Computed values

rigid-ion Morse (force field) gives TiO2 in P3221 a cell volume per atom of 19.2 Å³/atom. Experiment gives TiO2 (P42/mnm) a volume of 10.38 Å³/atom (diffraction).

vdW-DF2 gives InGa3Se3S in P3m1 a cell volume per atom of 28.9 Å³/atom.

SevenNet-0 (machine-learned potential) gives Pb3S7Zr2 in I4/mmm a cell volume per atom of 25.3 Å³/atom.

DFT-PBE gives GaSeTeTl in Fmmm (-1% uniaxial strain parallel to [100]) a cell volume per atom of 30.0 Å³/atom.

SevenNet-l3i5 (machine-learned potential) predicts that AuCr2 in I4/mmm has a cell volume per atom of 13.8 Å³/atom.

MACE-MPA-0 (machine-learned potential) gives Fe9PtPd2 in P4/mmm (-1% biaxial strain in the (001) plane) a cell volume per atom of 13.0 Å³/atom.

PET-MAD-S 1.6 (machine-learned potential) predicts that Ge2Si in P3m1 (+1.5% uniaxial strain parallel to [11-20]) has a cell volume per atom of 22.0 Å³/atom.

PET-OMAD-S (machine-learned potential) predicts that hcp copper ((0001) biaxial strain, ε = +1%) has a cell volume per atom of 11.5 Å³/atom. Measurements on unstrained Cu (Fm-3m) find a volume of 11.81 Å³/atom (diffraction).

DFT-PBE predicts that AgClInP in P-6m2 has a cell volume per atom of 26.5 Å³/atom.

PET-OMAD-S (machine-learned potential) predicts that molybdenum mononitride in P6_3/mmc ((0001) biaxial strain, ε = -2%) has a cell volume per atom of 9.6 Å³/atom. In experiments on unstrained MoN (P63mc), the volume is 10.01 Å³/atom (diffraction).

PET-OMAD-S (machine-learned potential) gives CoGeNiSi in P2_1 a cell volume per atom of 11.5 Å³/atom.

MACE-MPA-0 (machine-learned potential) predicts that Mo2CoNiSi2 in R-3m (-1% biaxial strain in the (0001) plane) (remark: doubtful: it relaxed to a cell whose proportions differ from the given one's by over 8%) has a cell volume per atom of 14.2 Å³/atom.

DFT-PBEsol predicts that Ca3In2Sb4 in Pnnm has a cell volume per atom of 29.9 Å³/atom.

DFT-PBE gives Cu2SSe in P3m1 a cell volume per atom of 19.2 Å³/atom.

r²SCAN+D3(BJ) gives lithia in Fm-3m a cell volume per atom of 8.0 Å³/atom. Experimentally, it has a volume of 8.19 Å³/atom (diffraction).

PBE+U gives BaCr4La3O12 in Pm a cell volume per atom of 12.3 Å³/atom.

SevenNet-0 (machine-learned potential) predicts that BiPtTe in P2_13 ((001) biaxial strain, ε = +0.5%) has a cell volume per atom of 25.8 Å³/atom.

DFT-PBE gives CsH6KO6Sn in R3 a cell volume per atom of 12.3 Å³/atom.

DFT-PBEsol predicts that pyrochlore lutetium titanate in Fd-3m (pressurized to 2 GPa) has a cell volume per atom of 11.2 Å³/atom.

SevenNet-l3i5 (machine-learned potential) predicts that Mo2W in Fmmm ((001) biaxial strain, ε = +1.5%) has a cell volume per atom of 16.1 Å³/atom.

DFT-PBE predicts that pyrochlore lutetium pyrogermanate in Fd-3m has a cell volume per atom of 11.0 Å³/atom. In the lab, Lu2Ge2O7 (P41212) shows a volume of 12.57 Å³/atom (diffraction).

DFT (LDA) gives F2HP in P2_12_12_1 (pressurized to 6 GPa) a cell volume per atom of 9.1 Å³/atom.

PET-MAD-S 1.6 (machine-learned potential) predicts that Ga9Pt2Y3 in Immm ((100) biaxial strain, ε = +0.5%) has a cell volume per atom of 18.3 Å³/atom.

DFT-PBE gives α-titanium a cell volume per atom of 17.4 Å³/atom. Experimentally, it has a volume of 17.64 Å³/atom (diffraction).